DFT results

Tl-Pb compound TlPb [P63/mmc], spin-orbit: if heavy
functional: Eliashberg theory (on r2SCAN's linear response, with PBEsol's spin-orbit correction)
spread of the superconducting gap over the Fermi surface in r2SCAN, with any correction for spin-orbit coupling: 19 %

La2Ti2O7 [P21]
functional: r2SCAN+U
mean linear thermal expansion at 300 K in the full quasi-harmonic approximation by r2SCAN+U: 8.8 10⁻⁶/K
share of the positive part of the expansion at 300 K that modes with a negative Grüneisen parameter cancel, by r2SCAN+U: 0.00 %

beta-SO3 [P21/c], (10-1) surface
functional: r2SCAN+rVV10
surface energy: 0.14 J/m²

monoclinic AlNbO4 [C2/m]
functional: r2SCAN, Reuss's bound at 300 K
Reuss bulk modulus at 300 K by r2SCAN: 187.1 GPa

LiSc7B8O4 [P-3m1]
functional: DFT-r2SCAN
shear modulus: 124 GPa
Young's modulus: 295 GPa

Sr2Si5N8 [Cc]
functional: DFT-HSE06
theoretical least direct gap: 4.85 eV
theoretical band gap with spin-orbit coupling: 4.55 eV
experiment: Sr2Si5N8 (Pmn21): optical gap = 4.68 eV (at an unstated temperature, by diffuse reflection, on a powder); Sr2Si5N8 (orthorhombic, Pmn21): band gap = 4.68 eV (powder, diffuse reflection spectroscopy)

CsSmW2O8 [C2/c]
functional: r2SCAN+rVV10
shear modulus: 52 GPa
Young's modulus: 133 GPa

calcium titanium oxide (Ca2Ti3O8) [C2/m]
functional: HSE06, on the structure from r2SCAN
electronic permittivity in HSE06: 4.07

MnFe2GeN [I4/mcm]
functional: DFT-r2SCAN
largest atomic moment: 3.19 μB
magnetisation: 0.40 T
size of the spin polarisation at Fermi level: 32 %
lead of parallel spins over the best other order: -136 meV per magnetic atom

ordered Na0.5Li0.5Te3(10-12) slab [P3m1]
functional: r2SCAN+rVV10
surface energy: 0.34 J/m²

ordered W0.5Mo0.5B2 [R3m]
functional: DFT-r2SCAN
volume: 9.1 Å³ per atom

SbBO4 [I-4], temperature: 300
functional: Boltzmann equation in PET-MAD, on a structure that the potential relaxed and DFT didn't
share of the lattice thermal conductivity that is tunnelling between modes at 300 K by the Boltzmann equation in a learned potential: 0.69 %
share of the heat-carrying phonons' scattering that is by four-phonon collisions at 300 K by the Boltzmann equation in a learned potential: 17.8 %
free path beyond which half of the heat is carried at 300 K by the Boltzmann equation in a learned potential: 44.6 nm
lattice thermal conductivity along a at 300 K by the Boltzmann equation in a learned potential: 12.54 W/(m K)
lattice thermal conductivity along b at 300 K by the Boltzmann equation in a learned potential: 12.54 W/(m K)
lattice thermal conductivity along c at 300 K by the Boltzmann equation in a learned potential: 8.32 W/(m K)

titanium beryllium silicide (TiBe2Si2) [I4/mmm]
functional: DFT-PBEsol
density: 3.27 g/cm³
energy above competing phases: 319 meV/atom
states at Fermi level: 0.45 per eV per atom

Ca4LaO5 [I4/m]
functional: DFT-r2SCAN
bulk modulus: 118 GPa

HfZrB4 [P6/mmm], (10-13) surface
functional: DFT-r2SCAN
work function: 4.00 eV

hafnium tin boride (Hf2SnB) [P63/mmc]
functional: DFT-r2SCAN
net moment: 0.00 μB per atom

TcTeSe [F-43m]
functional: r2SCAN+rVV10
net moment: 0.00 μB per atom

Sr4Dy4AgCu2AuTe6Se6 [Pm]
functional: r2SCAN+rVV10
Young's modulus: 55 GPa

Au4WO5 [I-4], temperature: 600, bands: hse06, carriers: holes, doping: 19
functional: r2SCAN's bands fitted to HSE06's (with spin-orbit coupling)
band gap of the bands used, in HSE06 with spin-orbit coupling: 2.33 eV

barium gold phosphide (Ba2AuP) [I41/amd]
functional: AMSET without the carriers' screening of phonons (r2SCAN's bands fitted to HSE06's, with spin-orbit coupling)
share of polar phonons in the pure crystal's scattering of holes at 600 K: 96 %
ratio of the best axis's peak power factor with holes at 600 K by AMSET to the worst axis's at that doping: 15.4
peak power factor with holes at 600 K by AMSET along the best axis: 15.1 μW/(cm K²)
conductivity with 10¹⁹ holes per cm³ at 600 K by AMSET: 12 S/cm
mobility with 10¹⁹ holes per cm³ at 600 K by AMSET: 7 cm²/(V s)

BaLa2MnN5 [I4/mcm]
functional: DFT-HSE06
theoretical band gap: 0.13 eV

copper cadmium tungsten oxide (Cu2CdWO6) [Pbca], temperature: 300
functional: r2SCAN+U
share of the heat-carrying phonons' scattering that is by four-phonon collisions at 300 K by the Boltzmann equation in r2SCAN+U: 9.7 %
free path beyond which half of the heat is carried at 300 K by the Boltzmann equation in r2SCAN+U: 52.1 nm

ordered GaTe0.25Se0.75 [P3m1], carriers: holes
functional: a thermal average over PBEsol's bands (fitted to HSE06's, with spin-orbit coupling)
holes' conductivity mass on HSE06's bands: 0.307 mₑ

W-Pt compound WPt2 [Immm], (010) surface plane
functional: DFT-r2SCAN
work function: 5.52 eV